DFT results

Ti (Im-3m) by GFN1-xTB (tight binding) → volume 17.8 Å³ per atom [measured: volume = 17.68 Å³/atom (298 K, diffraction)]
orthorhombic HfTiMo2N4 (hafnium titanium molybdenum nitride) (Pmm2) by SevenNet-0 (machine-learned potential) → lowest zone-center optical phonon frequency (negative if imaginary) 73.29 cm^-1
trigonal C3 Ge3 Pb1 Si5 (P3m1), +0.75% uniaxial strain along [1-100] by GGA-PBEsol → unit-cell parameter a 3.611 Å, unit-cell edge length c 18.00 Å, calculated density 4.939 g/cm^3, ⟨d_NN⟩ 2.085 Å, shortest center-to-vertex distance in the Si coordination polyhedron 1.871 Å, longest Si bond length in the first coordination shell 2.375 Å
zincblende AlP (F-43m) by r2SCAN meta-GGA → formation energy from the elements -0.75 eV/atom [measured: formation enthalpy = -166.5 kJ/mol (single crystal, 298 K)]
alpha-Li3AlH6, +3% uniaxial strain along [0001], other dimensions held by PBE+D3(BJ) → electron band mass 0.63 mₑ
orthorhombic Cs3RbCl4 (cesium rubidium chloride) (Cmmm), -1% uniaxial strain along [010] by GGA-PBE → computed minimum direct band gap 4.978 eV
tetragonal BaSrRu2O6 (barium strontium ruthenium oxide) (P4/mmm) by SevenNet-l3i5 (machine-learned potential) → lowest zone-center optical phonon frequency (negative if imaginary) 75.06 cm^-1
trigonal Hg1 N1 P1 Si1 (P3m1) by rSCAN → formation energy from the elements 0.07 eV/atom
tetragonal Sr2HfSnO6 (strontium hafnium tin oxide) (P4/mmm), at 6 GPa by GGA-PBEsol → bulk modulus B_0 194 GPa
InSe, sheet by GGA-PBEsol → computed minimum direct band gap 2.051 eV
tetragonal SnHfO4 (tin hafnium oxide) (P-421m), on the lattice of SnGeO4 by GGA-PBE → computed minimum direct band gap 3.983 eV
tetragonal SrSnZr2O6 (strontium tin zirconium oxide) (P4/mmm), at 4 GPa by HSE06@PBE → computed band-gap energy 4.20 eV
trigonal Hg2 S3 Se1 Zn2 (P3m1) by Stillinger-Weber (force field) → shear modulus (VRH average) 25.31 GPa, Young's modulus (Voigt–Reuss–Hill average) 68.58 GPa, elastic constant C11 114.8 GPa, elastic constant C12 60.74 GPa, elastic constant C13 59.22 GPa, elastic constant C33 120.8 GPa
tetragonal CaSnS3 (calcium tin sulfide) (P4mm) by SevenNet-0 (machine-learned potential) → volume 26.4 Å³ per atom
monoclinic PtRu2NiSi4 (platinum ruthenium nickel silicide) (Pm) by GGA-PBEsol → calculated density 8.869 g/cm^3, ⟨d_NN⟩ 2.372 Å, unit-cell parameter a 5.493 Å, b-axis length 3.084 Å, unit-cell edge length c 6.280 Å, interaxial angle β in the conventional cell 90.23 degrees
monoclinic W4Mo2Ir3Ag3 intermetallic (Pm) by PET-OMAD-S (machine-learned potential) → volume 15.1 Å³ per atom
orthorhombic MoNbO4 (molybdenum niobium oxide) (Cmmm), at 4 GPa by GGA-PBE → computed band-gap energy 0.00 eV
trigonal Mo2ZrN3 (molybdenum zirconium nitride) (P-3m1) by GGA-PBE → unit-cell parameter a 2.998 Å, unit-cell edge length c 16.58 Å, calculated density 8.369 g/cm^3, ⟨d_NN⟩ 2.177 Å
monoclinic TaPtS4 (tantalum platinum sulfide) (P2/m), at 3 GPa by rSCAN → density of states within about 0.2 eV of the Fermi energy 0.564 states/eV per atom
orthorhombic Ge1 Sc2 Se2 Te2 (Pmm2), -0.75% biaxial strain in the (010) plane by SevenNet-0 (machine-learned potential) → volume 26.6 Å³ per atom
trigonal Cd1 Cl1 N1 Zn1 (P3m1) by DFT-LDA → formation energy from the elements -0.23 eV/atom
rhombohedral ZnSnO3 (zinc tin oxide) (R32), at 7.5 GPa by LDA+U → volume 10.6 Å³ per atom
monoclinic MgV2O6 (magnesium vanadium oxide) (C2/m), at 10 GPa by GGA-PBE → ε(0) 10.5
orthorhombic PbSe (lead selenide) (Cmcm), on the lattice of PbS by rVV10 → computed band-gap energy 0.49 eV [measured: unstrained PbSe (rocksalt, Fm-3m): band gap = 0.26 eV (direct)]
cubic RbVF3 (rubidium vanadium fluoride) (Pm-3m) by GGA-PBE → volume 15.1 Å³ per atom [measured: volume = 14.63 Å³/atom (diffraction)]
tetragonal N2 S1 Se1 Ti1 (I-4m2) by GGA-PBEsol → formation energy from the elements -0.08 eV/atom
monoclinic Ge2 Pd1 Pt3 Si2 (Pm) by GGA-PBEsol → volume 15.5 Å³ per atom
InGa3O6 (Cm), +1.5% uniaxial strain along [010] by GFN1-xTB (tight binding) → volume 11.9 Å³ per atom
hexagonal Gd2O3 (P-3m1), +1% biaxial strain in the (0001) plane, other dimensions held by rigid-ion Morse (force field) → total energy per atom referenced to zero strain 2.603 meV/atom, average of the two in-plane principal stresses (tension taken as positive) 2.698 GPa
orthorhombic PtPd5Si3 (platinum palladium silicide) (Amm2) by GGA-PBE → density of states within about 0.2 eV of the Fermi energy 0.206 states/eV per atom
Sn3Zn2O5 (R-3m) by DFT-LDA (remark: doubtful: it includes the strain energy of another functional's geometry) → formation energy from the elements -1.24 eV/atom
trigonal HfZrSnSe6 (hafnium zirconium tin selenide) (P3m1) by SevenNet-0 (machine-learned potential) → shear modulus (VRH average) 15.53 GPa, Young's modulus (Voigt–Reuss–Hill average) 42.91 GPa, elastic constant C11 82.45 GPa, elastic constant C12 52.96 GPa, elastic constant C13 50.86 GPa, elastic constant C33 72.41 GPa